First-principles data

crystal; space group; system; measured; theory; remark; result
anatase-type SnO2; I41/amd; -; SnO2 (rutile, P42/mnm): highest zone-centre phonon 782 cm⁻¹ (single crystal, B2g); DFT-PBE; without LO-TO splitting; highest zone-center phonon 683 cm-1
hexagonal dinickel germanide; P6_3/mmc; lattice parameters set to Ni2Si values; -; DFT-PBE; -; "density of states within about 0.2 eV of the Fermi level 0.548 states/eV per atom; largest spin moment on one atom 0.000 μB"
tetragonal FeCoSi4; P4/mmm; -; -; DFT-PBE; -; "density 4.860 g/cm³; mean distance to the nearest neighbour 2.326 Å"
monoclinic ordered Al0.2Ga0.8P0.2As0.8; Cm; -; -; DFT-PBE; -; mean distance from the Al site to its 4 nearest neighbours 2.473 Å
BC8 tin; -; at 2.5 GPa; Sn (I41/amd) at ambient pressure: volume 27.05 Å³/atom (diffraction); GFN1-xTB (tight binding); -; volume 28.8 Å³/atom
B1 scandium arsenide; -; -; -; PET-MAD-S 1.6 (machine-learned potential); without LO-TO splitting; highest zone-center phonon 223 cm-1
Mn3GaN; Pm-3m; -; -; DFT-PBEsol; -; magnetic moment 0.58 μB/atom
orthorhombic IrSnO4; Cmmm; under biaxial strain of +3% in the (100) plane; -; DFT-PBE; -; magnetic moment 0.09 μB/atom
monoclinic Na3Y3Se5S; Cm; -; -; DFT-r2SCAN; -; volume 25.1 Å³/atom
FeCoTe2; -; 2D sheet, +1.5% equibiaxial in-plane strain; -; LDA (VWN); doubtful; density of states within about 0.2 eV of the Fermi level 0.577 states/eV per atom
trigonal In4GaAlN6; P3m1; [11-20] axis strained by +2%, remaining dimensions unchanged; -; DFT (LDA); -; "energy relative to the unstrained cell 3.896 meV/atom; uniaxial stress, positive in tension 4.783 GPa"
Sn4SiGe3; Cm; -1.5% biaxial strain in the (001) plane; -; PW91; -; theoretical band gap 0.00 eV
orthorhombic manganese sulfide; Cmc2_1; uniaxial [100] strain of -1.5%; unstrained MnS (Fm-3m): density 4.05 g/cm³ (298 K); DFT-PBE; -; "lattice constant a 3.842 Å; lattice constant b 6.672 Å; lattice constant c 6.426 Å; density 3.508 g/cm³; mean distance to the nearest neighbour 2.366 Å; shortest distance from S to its first shell of neighbours 2.366 Å"
sinoite (disilicon dinitride oxide); -; under biaxial strain of -3% in the (001) plane; "Si2N2O (Cmc21): a = 8.871, b = 5.491, c = 4.85 Å (diffraction, on the paper's own axes); unstrained Si2N2O (sinoite, Cmc21): density 2.84 g/cm³"; DFT-PBEsol; -; "lattice constant a 8.663 Å; lattice constant b 5.355 Å; lattice constant c 4.891 Å; density 2.933 g/cm³; mean distance to the nearest neighbour 1.661 Å; shortest distance from O to its first shell of neighbours 1.624 Å"
monoclinic Fe7Co; C2/m; [001] axis strained by +3%, remaining dimensions unchanged; -; DFT-PBE; -; magnetic moment 2.36 μB/atom
one-dimensional long-period superstructure PdCu3; P4/mmm; at 1.5 GPa; PdCu3 (P4mm) at ambient pressure: volume 12.61 Å³/atom (diffraction); DFT-PBEsol; -; volume 12.1 Å³/atom